Y3Au5 (10-10) (P-62m, no. 189), 12.6 Å thick layer / HSE06 / density of states within about 0.2 eV of the Fermi level 0.583 states/eV per atom
Ca3RhIn3Ge2 (10-10) (P-62m, no. 189), 12.7 Å thick layer / WC / density of states within about 0.2 eV of the Fermi level 0.650 states/eV per atom
HfRhSi (001) (Pnma, no. 62), 11.1 Å thick layer / MS0 / density of states within about 0.2 eV of the Fermi level 0.753 states/eV per atom
Zr4NbPd3, (110) film, about 7 Å thick, with Ag for the outermost Pd / PBEsol / density of states within about 0.2 eV of the Fermi level 1.258 states/eV per atom
IrZnGa (P-62m, no. 189) / EV93 / density of states within about 0.2 eV of the Fermi level 0.360 states/eV per atom
L21 TaCo2Al / HISS / density of states within about 0.2 eV of the Fermi level 0.225 states/eV per atom / spin polarisation near the Fermi level 5.80 % / largest spin moment on one atom 1.439 μB [experimental value: ordered moment 0.75 μB (for Co)]
ScCo4Sn2Ge4 (001) (I-42m, no. 121), 4.1 Å thick layer / r²SCAN / density of states within about 0.2 eV of the Fermi level 0.654 states/eV per atom
V4GeSiN2 (11-20) (P-6m2, no. 187), 4.4 Å thick layer / PBEsol / density of states within about 0.2 eV of the Fermi level 0.896 states/eV per atom
Pt2Au2Cu3 (P-1, no. 2) / HSE06 / density of states within about 0.2 eV of the Fermi level 0.276 states/eV per atom
AuCu4 (110) (I4/m, no. 87), 16.5 Å thick layer / HSE06 / density of states within about 0.2 eV of the Fermi level 0.231 states/eV per atom
MnFeSi2 (100) (P21, no. 4), 13.3 Å thick layer / vdW-DF2 / density of states within about 0.2 eV of the Fermi level 0.704 states/eV per atom / spin polarisation near the Fermi level -44.18 % / largest spin moment on one atom 2.814 μB
Au2AgInSb (11-20) (P3m1, no. 156), 6.4 Å thick layer / MS-PBEl (remark: doubtful) / density of states within about 0.2 eV of the Fermi level 0.381 states/eV per atom
Ir2CoPt (110) (P4mm, no. 99), 5.7 Å thick layer / PBEsol / density of states within about 0.2 eV of the Fermi level 1.437 states/eV per atom / spin polarisation near the Fermi level -15.18 % / largest spin moment on one atom 1.553 μB
Pd2Au2Ag3 (110) (C2/m, no. 12), 11.0 Å thick layer / optB88-vdW / density of states within about 0.2 eV of the Fermi level 0.328 states/eV per atom
Y2Sc2Ge2N (100) (I4/mmm, no. 139), 10.6 Å thick layer / r2SCAN+SOC / density of states within about 0.2 eV of the Fermi level 0.468 states/eV per atom
Mo3MnGa2C2 (P3m1, no. 156) / r²SCAN / density of states within about 0.2 eV of the Fermi level 0.525 states/eV per atom / spin polarisation near the Fermi level -7.28 % / largest spin moment on one atom 2.610 μB
BaMgAg, thin film exposing the (001) face, film thickness ~9 Å, plane indexed on the ordered lattice, Eu replacing the outermost Ba atoms / PBEsol (remark: doubtful) / density of states within about 0.2 eV of the Fermi level 0.724 states/eV per atom
MgY3Ir3Zn2 (Amm2, no. 38) / SG4 / density of states within about 0.2 eV of the Fermi level 0.506 states/eV per atom
HfAuAg (110) (P4/mmm, no. 123), 9.9 Å thick layer / vdW-DF / density of states within about 0.2 eV of the Fermi level 0.533 states/eV per atom
Ti4CSb2 (001) (I4/mmm, no. 139), 14.0 Å thick layer / HSE06 / density of states within about 0.2 eV of the Fermi level 0.534 states/eV per atom
Ta3Mo (Pmma), (100) surface, 6.9 Å film / optPBE-vdW / density of states within about 0.2 eV of the Fermi level 1.155 states/eV per atom
YNbAsO (100) (P4/nmm, no. 129), 5.9 Å thick layer / HSE06 / density of states within about 0.2 eV of the Fermi level 0.489 states/eV per atom
Y2RuIn3 (10-10) (P63/mmc, no. 194), 15.0 Å thick layer / r2SCAN+SOC / density of states within about 0.2 eV of the Fermi level 0.641 states/eV per atom
AuAgIn (I4mm), (110) surface, 10.1 Å film / r2SCAN+SOC / density of states within about 0.2 eV of the Fermi level 0.294 states/eV per atom